Computed values

Calculations on a neutral H interstitial in rhombohedral ordered Al₀.₅Ga₀.₅ [R-3m] (biaxial ε∥ = -1.5% in (0001) ({111} in cubic indices), 32 atoms/cell, Al-rich chemical potentials) with HSE06 (remark: doubtful: it includes the strain energy of another functional's geometry) yield a defect formation enthalpy ΔHf of 0.93 eV. With r²SCAN, we obtain for Nb substituting for Zr in Zr3InC [Pm-3m] (8.33% Nb) a cell parameter a of 4.548 angstrom and a relative variation of the volume per atom of -1.285 %. Calculations on Sb at the Sn position (site 2 of 3) in orthorhombic MgLa₂Sn₈ [Cmmm] (substitution level 1/24) with HSE06 yield a density of electronic states g(E) within roughly 0.4 eV on either side of the Fermi level of 0.453 states/eV per atom. Calculations on the (100) surface of Cd5S2Se3 [Imm2] (6.3 Å film) with r²SCAN yield a valence band maximum below the vacuum level of 5.97 eV. With r²SCAN, we obtain for a sheet of ZnMoF6 [C2/m] (2 layers) a net spin moment of 0.25 μB per atom. Calculations on F at the O position in cubic Ba₂IrZnO₆ [Fm-3m] (substitution level 1/18) with BEEF-vdW (remark: not the ground state; doubtful: the moment doesn't fit the electron count, so bands are partly filled on this k-mesh) yield a total magnetization of the cell of 5.495 μ_B and a maximum local spin moment of 1.391 μ_B. Calculations on orthorhombic CdZn₂Te₃ (010) [Imm2] (t_film = 19.7 Å) with PBEsol yield an E_surf of 0.32 J m⁻². Calculations on Ge at the O position in antifluorite Li₂O (substitution level 1/16) with HSE06 yield a theoretical max. energy gap near EF of 2.214 eV, a total magnetization of the cell of 2 μ_B and a maximum local spin moment of 0.715 μ_B. In the lab, undoped Li2O (Fm-3m) shows a band gap of 8.0 eV.